* β-gallium selenide in P63/mmc, no. 194: optB86b-vdW theoretical maximum bandgap in the neighbourhood of the Fermi energy 0.916 eV, theoretical occupied-unoccupied gap 0.916 eV; vs measured: band gap 2.0 eV
* rhombohedral BiZn2SbO6 in R-3, no. 148, neutral Zn vacancy, 40-atom cell: optB88-vdW theoretical maximum bandgap in the neighbourhood of the Fermi energy 2.209 eV, theoretical occupied-unoccupied gap 0.000 eV
* orthorhombic AlHg2KS4 in I222, no. 23, neutral K vacancy, 32-atom cell: HSE06 theoretical maximum bandgap in the neighbourhood of the Fermi energy 2.509 eV, theoretical occupied-unoccupied gap 0.000 eV
* ordered HfS1.75Se0.25, neutral S vacancy (site 4 of 7) in a sheet, 36-atom cell: PBEsol theoretical maximum bandgap in the neighbourhood of the Fermi energy 1.099 eV, theoretical occupied-unoccupied gap 0.000 eV
* rhombohedral ordered Ga1.5Al1.5BP4 in R3m, no. 160: HSE06 theoretical maximum bandgap in the neighbourhood of the Fermi energy 1.526 eV, theoretical occupied-unoccupied gap 1.526 eV
* monoclinic Al5Ga2N7 in C2/m, no. 12, substitutional O impurity at the N site (next to 5 Al and 1 Ga), 3.57% O: WC theoretical maximum bandgap in the neighbourhood of the Fermi energy 2.777 eV, theoretical occupied-unoccupied gap 0.000 eV
* M-type lutetium tantalate, substitutional Mn impurity at the Lu site, 1 in 4: HSE06 theoretical maximum bandgap in the neighbourhood of the Fermi energy 2.916 eV, theoretical occupied-unoccupied gap 2.916 eV, net spin magnetisation per cell 4 μB, highest spin magnetic moment among all atomic sites 3.507 μB
* thortveitite (scandium disilicate), substitutional Ru impurity at the Sc site, 1 in 8: HSE06 theoretical maximum bandgap in the neighbourhood of the Fermi energy 2.530 eV, theoretical occupied-unoccupied gap 2.530 eV, net spin magnetisation per cell 1 μB, highest spin magnetic moment among all atomic sites 0.747 μB
* hexagonal SrHOI in P63mc, no. 186, neutral H vacancy, 32-atom cell: DD-RSH-CAM (remark: doubtful) theoretical maximum bandgap in the neighbourhood of the Fermi energy 4.172 eV
* monoclinic Cd2CaCs2Te4 in C2/m, no. 12: DSH theoretical maximum bandgap in the neighbourhood of the Fermi energy 2.877 eV, theoretical occupied-unoccupied gap 2.877 eV
* ZrSn3S6Se2 in P3m1: HSE06+D3(BJ) theoretical maximum bandgap in the neighbourhood of the Fermi energy 1.103 eV, theoretical occupied-unoccupied gap 1.103 eV
* In3Ga3Al2N8 in C222: HSE06 theoretical maximum bandgap in the neighbourhood of the Fermi energy 2.189 eV, theoretical occupied-unoccupied gap 2.189 eV